When TaNb₄VN₆ (space group Amm2) is calculated with GGA-PBEsol, the DOS near EF (about ±0.4 eV) is 0.243 states/eV per atom and the formation energy referenced to the P6̄2m phases of TaNb₅N₆ and TaV₅N₆ is 17.38 meV per atom.
When Ge2N2O (space group Cmc21) is calculated with GGA-PBEsol, the theoretical widest band gap in the vicinity of the Fermi level is 2.372 eV and the theoretical energy of the lowest unoccupied state relative to the highest occupied state is 2.372 eV.
We ran vdW-DF-cx on the (112̄0) surface plane of delafossite copper indium oxide (5.0 Å thick film) and found that its CBM depth below vacuum is 4.35 eV.
When the (010) surface plane of In₃GaP₂As₂ (space group Cm) (4.2 Å thick film) is calculated with GGA-PBE, the CBM depth below vacuum is 3.66 eV.
We ran PET-OMat-S (machine-learned potential) on FeCoNi (space group I4mm) and found that its atomic volume is 11.1 Å³/atom.
When Ti₂Zn₅Rh (space group I4/mmm) is calculated with PET-OMAD-S (machine-learned potential), the atomic volume is 14.2 Å³/atom.
We ran DFT-LDA on WMo₆C₇ (space group P6̄m2) (remark: doubtful: it includes the strain energy of another functional's geometry) and found that its E_form is -0.23 eV per atom.
When the (11-20) surface of ScAlN2 (space group P3m1) (8.3 Å film) is calculated with DFT-LDA, the ionisation energy is 4.41 eV.
We ran GGA-PBEsol on silicon replacing gallium (site 1 of 3) in ordered Ga₀.₅Al₀.₅N (space group Cm) (substituted fraction x = 1/9) and found that its ΔE_sub is 0.55 eV.
When the (010) surface plane of In₂GaP₃ (space group Imm2) (6.1 Å thick film) is calculated with rSCAN (remark: doubtful: it includes the strain energy of another functional's geometry), the surface formation energy is 0.82 J/m^2.
When the (11-20) surface of Al2PAs (space group R3m) (9.9 Å film) is calculated with r2SCAN meta-GGA, the ionisation energy is 5.77 eV.
We ran GGA-PBE on the (001) surface plane of tetragonal strontium molybdate (9.1 Å thick film) and found that its average nearest-neighbor distance is 1.915 angstrom, its slab thickness d between the centres of the outermost atoms is 7.966 angstrom and its minimum atomic pair distance r_min is 1.764 angstrom.
We ran PBE+D3(BJ) on SnZnSe₂ (space group R3m) (remark: without LO-TO splitting) and found that its maximum zone-center phonon frequency (no LO-TO splitting) is 242 cm⁻¹.
When ScSnGeSbSe₅ (space group P3m1) is calculated with rVV10, the E_form is -0.68 eV per atom.
When LiNiO₆I (space group P312) is calculated with PET-MAD-S 1.6 (machine-learned potential), the lowest zone-centre optic mode frequency (negative when imaginary) is 195.1 cm⁻¹.
When MgCdZnO₃ (space group P2₁) is calculated with HSE06@PBE, the theoretical widest band gap in the vicinity of the Fermi level is 2.438 eV and the theoretical energy of the lowest unoccupied state relative to the highest occupied state is 2.438 eV.
When Al₃Ga₃AsP₅ (space group Cm) is calculated with HSE06@PBE, the theoretical electronic band gap is 2.16 eV.
We ran MACE-MPA-0+D3(BJ) (machine-learned potential) on Th2S3-type titanium(III) oxide and found that its atomic volume is 8.9 Å³/atom. Experimentally, Ti2O3 (R-3c) has a volume of 10.53 Å³/atom (diffraction).
We ran GGA-PBE on CoNiAl₂ (space group P2/m) and found that its lattice parameter a is 4.211 angstrom, its length of lattice vector b is 2.715 angstrom, its c-axis length is 4.721 angstrom and its lattice angle β of the conventional cell is 112.2 °.
When a neutral Si vacancy in GeSiO4 (space group C2221) (24-atom cell) is calculated with GGA-PBE, the total spin magnetic moment of the cell is 4 μ_B and the largest single-site spin moment (m_max) is 0.970 μ_B.
When the (112̄0) surface plane of ordered Zr₀.₅Ti₀.₅C (space group R3̄m) (6.4 Å thick film) is calculated with DFT-LDA (remark: doubtful: it includes the strain energy of another functional's geometry), the surface formation energy is 3.71 J/m^2.
When a (100) film of CoP (about 8 Å thick) is calculated with GGA-PBEsol, the work function Φ is 5.17 eV.
When iron replacing gallium in ordered In₀.₅Ga₀.₅Te (space group P6̄m2) (substituted fraction x = 1/8) is calculated with PBE+D3(BJ), the ΔE_sub is 1.54 eV.
We ran r2SCAN meta-GGA on the (001) surface plane of tetragonal rutile vanadium dioxide (7.0 Å thick film) and found that its DOS near EF (about ±0.2 eV) is 0.335 states/eV per atom, its spin polarization ratio near the Fermi energy is 99.85 % and its largest single-site spin moment (m_max) is 0.991 μ_B.
When the (110) surface plane of MnNi₄ (space group I4/mmm) (5.1 Å thick film) is calculated with PET-OMat-S (machine-learned potential), the surface formation energy is 2.20 J/m^2.
We ran vdW-DF-cx on the (010) surface plane of zirconium disulfide (space group P2₁/c) (9.5 Å thick film) and found that its ionisation energy is 3.93 eV. Experimentally, ZrS2 (P-3m1) has an ionisation energy of 6.9 eV (single crystal, (001) face, photoemission threshold).
We ran GGA-PBEsol on the (110) surface plane of CsCl-type AlPt (10.8 Å thick film) and found that its average nearest-neighbor distance is 2.587 angstrom, its slab thickness d between the centres of the outermost atoms is 8.755 angstrom and its minimum atomic pair distance r_min is 2.531 angstrom.
We ran GGA-PBE on HfZrSi2O8 (space group I-4) and found that its atomic volume is 10.0 Å³/atom.
We ran GGA-PBEsol on bromine replacing chlorine in NaO₃Cl (space group P1̄) (substituted fraction x = 1/6) and found that its lattice parameter a is 4.177 angstrom, its length of lattice vector b is 5.423 angstrom, its c-axis length is 6.489 angstrom, its mean distance between the dopant and its 3 nearest neighbours is 1.676 angstrom and its ΔV_atom/V_atom is 1.517 %.
We ran TPSS on the (100) surface plane of Cd₂ZnSe₃ (space group I4̄m2) (6.4 Å thick film) and found that its ionisation energy is 5.63 eV.
When Zr substituting for La in rhombohedral LaAlO3 (space group R-3c) (1 in 8) is calculated with HSE06 hybrid DFT, the theoretical widest band gap in the vicinity of the Fermi level is 3.566 eV, the theoretical energy of the lowest unoccupied state relative to the highest occupied state is 1.450 eV, the total spin magnetic moment of the cell is 1 μ_B and the largest single-site spin moment (m_max) is 0.395 μ_B. In the lab, undoped LaAlO3 (R-3c) shows a band gap of 5.6 eV (single crystal, optical measurement).
When LiTiO₂ (space group I4₁/amd) is calculated with GGA-PBEsol, the DOS near EF (about ±0.2 eV) is 0.296 states/eV per atom.